DFT results

[DFT (r2SCAN)] ScGaN2 (space group Pmn2_1): volume = 12.9 Å³/atom
[PET-OMat-S (machine-learned potential)] CdTi2Mo (space group P4/mmm): energy of formation = -0.13 eV/atom
[r²SCAN+D3(BJ)] InGaSeTe (space group P3m1), -0.5% biaxial strain in the (0001) plane: lowest optical phonon at the zone centre (negative if imaginary) = 16.03 cm⁻¹
[hybrid DFT (HSE06)] Ta3Au (space group Cmmm): calculated band gap = 0.00 eV; vs measured: Ta3Au (A15, Pm-3n): band gap 0 eV (a metal, no gap)
[hybrid DFT (HSE06)] VPt (space group P4/mmm), -1% biaxial strain in the (001) plane: volume = 13.6 Å³/atom; vs measured: unstrained VPt (P4/mmm): volume 14.08 Å³/atom (diffraction)
[DFT (PBEsol)] RuTiAl (space group I4mm) (remark: doubtful: it relaxed to a cell whose proportions differ from the given one's by over 8%): density of states within about 0.4 eV of the Fermi level = 0.824 states/eV per atom, spin polarisation near the Fermi level = 2.42 %, highest zone-centre vibration of the computed cell = 386.6 cm⁻¹, largest spin moment on one atom = 0.390 μB, energy of mixing from RuAl2 and RuTi2 in the I4/mmm structure = 2.855 meV/atom
[DFT (r2SCAN)] Be3Cd3S5Se (space group P3m1): density = 4.152 g/cm³, mean distance to the nearest neighbour = 2.287 Å, lattice constant a = 3.790 Å, lattice constant c = 19.41 Å, mean distance from the Be site to its 4 nearest neighbours = 2.250 Å
[PET-OMat-S (machine-learned potential)] SrGaAlS4 (space group P4/nbm): shear modulus (Hill average) = 20.12 GPa, Young's modulus (Hill average) = 50.33 GPa, elastic constant C11 = 54.02 GPa, elastic constant C12 = 20.35 GPa, elastic constant C13 = 14.57 GPa, elastic constant C33 = 104.6 GPa
[PET-OMat-S (machine-learned potential)] Sc3Ga (space group I4/mmm) (remark: without LO-TO splitting): top optical phonon = 252 cm-1
[GW (G₀W₀@r²SCAN)] PbZn4S3Se2 (space group C2/m): calculated smallest direct gap = 1.129 eV
[DFT (PBEsol)] Sc3Ir2Ag (space group P4/mmm) (remark: doubtful): density of states within about 0.2 eV of the Fermi level = 0.440 states/eV per atom
[HISS+SOC] VPd2Au (space group P4/mmm), +1.5% uniaxial strain along [100], other dimensions held: density of states within about 0.2 eV of the Fermi level = 0.437 states/eV per atom, mean Fermi velocity = 6.265 10⁵ m/s, energy relative to the unstrained cell = 2.172 meV/atom, uniaxial stress, positive in tension = 2.986 GPa
[DFT (LDA)] SrCa2I6 (space group P-6): mean electron mass = 0.47 m_e
[TASK] LiRbHgTe (space group F-43m): hole mass (harmonic mean over directions) = 0.684 m_e, median energy of the optical transitions = 4.548 eV
[BLYP+D3(BJ)] BiAsSe3 (space group R3m), at 3 GPa: calculated band gap = 0.19 eV
[MS0] Cs2Na2HfTe4 (space group C222): calculated smallest direct gap = 2.429 eV